Computed values

At the r2SCAN+D3(BJ)-ATM level, V4ZnC2P (space group P-6m2) (using the V4AlC2P cell parameters) shows a mean density of states in a window of roughly ±0.2 eV centred on EF of 0.466 states/eV per atom. At the vdW-DF3-opt1 level, Zr3PdAl3Si2 (space group P-62m) shows a mean density of states in a window of roughly ±0.2 eV centred on EF of 0.690 states/eV per atom. According to DFT (PBEsol), cubic ReO3 (at p = 6 GPa) has a mean density of states in a window of roughly ±0.2 eV centred on EF of 0.206 states/eV per atom, an average Fermi velocity of 9.164 10⁵ m/s, a ħω_p (directional average) of 5.947 eV and a directionally averaged resistivity–mean free path product of 12.73 10⁻¹⁶ Ω m². As measured, ReO3 (Pm-3m) has a plasma energy of 5.5 eV (by Drude analysis of optical data, on a bulk sample). At the optB88-vdW level, RbReCl6 (space group R-3) (+1% (10-10) biaxial strain) shows a mean density of states in a window of roughly ±0.2 eV centred on EF of 0.610 states/eV per atom, a spin polarization around the Fermi energy of 99.99 % and a maximum local spin moment of 1.537 μ_B. At the PBEsol+SOC level, Be5Ti (space group P6/mmm) (on the lattice of Be5Hf) shows a mean density of states in a window of roughly ±0.2 eV centred on EF of 0.340 states/eV per atom. At the MS1 level, Hf2CSn MAX phase (space group P6_3/mmc) shows a mean density of states in a window of roughly ±0.2 eV centred on EF of 0.366 states/eV per atom. According to DFT (PBEsol), ZnLa2 (space group Cmcm) has a mean density of states in a window of roughly ±0.2 eV centred on EF of 1.041 states/eV per atom, a Hill-averaged shear modulus GH of 19.99 GPa, a Hill-averaged Young's modulus of 51.33 GPa, a Poisson's ratio νH in the Hill approximation of 0.284, a longitudinal sound velocity vl (polycrystalline) of 3.144 km/s and a transverse elastic wave velocity in the polycrystal of 1.727 km/s. According to HSE06 hybrid DFT, Y2AlSi2 (space group Immm) has a mean density of states in a window of roughly ±0.2 eV centred on EF of 0.375 states/eV per atom. At the SCAN level, WMnCrAl (space group F-43m) shows a mean density of states in a window of roughly ±0.2 eV centred on EF of 0.676 states/eV per atom, an average Fermi velocity of 2.280 10⁵ m/s, a spin polarization around the Fermi energy of -97.94 % and a maximum local spin moment of 1.510 μ_B. According to DFT (PBEsol), BaAgBr6 (space group R-3m) has a mean density of states in a window of roughly ±0.2 eV centred on EF of 0.349 states/eV per atom, a Hill-averaged shear modulus GH of 8.28 GPa, a Hill-averaged Young's modulus of 21.98 GPa, a single-crystal elastic constant C11 of 24.86 GPa, a single-crystal elastic constant C12 of 12.55 GPa and a single-crystal elastic constant C13 of 22.43 GPa. At the r2SCAN meta-GGA level, Zr2Ti3VO2 (space group Imm2) (-3.6% uniaxial strain along [010], other dimensions held) shows a mean density of states in a window of roughly ±0.2 eV centred on EF of 0.568 states/eV per atom, an E_strained − E_unstrained of 17.56 meV/atom and a uniaxial tensile stress (negative in compression) of -11.12 GPa. At the PBEsol+SOC level, TiAgAl (space group P6_3/mmc) (using the TiPdAl cell parameters) shows a mean density of states in a window of roughly ±0.2 eV centred on EF of 0.824 states/eV per atom. According to WC, Zr5Ru3 (space group P4/mmm) (-0.75% [110] uniaxial strain) has a mean density of states in a window of roughly ±0.2 eV centred on EF of 0.723 states/eV per atom. At the r2SCAN meta-GGA level, Y3FeZn2 (space group P4/mmm) shows a mean density of states in a window of roughly ±0.2 eV centred on EF of 1.005 states/eV per atom, a spin polarization around the Fermi energy of -47.76 %, a single-crystal elastic constant C11 of 58.86 GPa, a single-crystal elastic constant C12 of 85.30 GPa, a single-crystal elastic constant C13 of 48.32 GPa and a single-crystal elastic constant C33 of 94.67 GPa. According to rev-vdW-DF2, B2 CoFe ((110) biaxial strain, ε∥ = +2.4%, ε⊥ = 0) has a mean density of states in a window of roughly ±0.2 eV centred on EF of 0.857 states/eV per atom, an average Fermi velocity of 3.468 10⁵ m/s, a spin polarization around the Fermi energy of -62.65 %, a maximum local spin moment of 2.763 μ_B, an E_strained − E_unstrained of 18.41 meV/atom and an average in-plane normal stress (+ tensile, − compressive) of 10.36 GPa. In experiments on unstrained CoFe (CuZn type, Pm-3m), the ordered moment is 3 μB (for Fe, ordered state). At the DFT (PBEsol) level, Zr3TaC2N2 (space group R-3m) ((0001) biaxial strain, ε∥ = +3%, ε⊥ = 0) shows a mean density of states in a window of roughly ±0.2 eV centred on EF of 0.318 states/eV per atom, an E_strained − E_unstrained of 40.34 meV/atom and an average in-plane normal stress (+ tensile, − compressive) of 17.16 GPa.